## xenotime-type LuPO4, -3% uniaxial strain along [001]
DFT (r2SCAN) results
mean transverse strain: 0.974 %

## pyrochlore Sc2Si2O7 (Fd-3m), -1% biaxial strain in the (111) plane
MACE-MPA-0 (machine-learned potential) results
volume: 9.3 Å³ per atom
lab value: unstrained Sc2Si2O7 (C2/m): volume = 11.47 Å³/atom (diffraction)